Calculated properties

compound & symmetry & experimental value & functional & remark & κ_e (Wiedemann–Franz, 300 K) [W/(m K)] & B/G ratio & speed of sound (longitudinal) [km s⁻¹] & shear sound velocity [km s⁻¹] & average acoustic velocity [km s⁻¹] & Debye temperature [K] & minimum lattice thermal conductivity [W/(m K)] \\
\hline
hexagonal Ca₂PtGe₃ & P6/mmm, No. 191 & Debye temperature = 305 K (calorimetric, specific heat) & r²SCAN & metallic, and in good metals electrons carry most of the heat & 22 & 1.56 & 4.58 & 2.69 & 2.98 & 318 & 0.71 \\
CsCl-type ScRh & - & Debye temperature = 409 K (CsCl type, calorimetric, extrapolated to 0 K) & r²SCAN & metallic, and in good metals electrons carry most of the heat & 200 & 2.33 & 5.66 & 2.96 & 3.31 & 387 & 0.99 \\
cubic ThRu₃C & Pm3̄m, No. 221 & - & r²SCAN & metallic, and in good metals electrons carry most of the heat & 64 & 2.12 & 5.61 & 3.02 & 3.37 & 408 & 1.1 \\
hexagonal Hf₄AlC₂S & P6̄m2, No. 187 & - & r²SCAN & metallic, and in good metals electrons carry most of the heat & 37 & 1.28 & 5.56 & 3.44 & 3.79 & 451 & 1.1 \\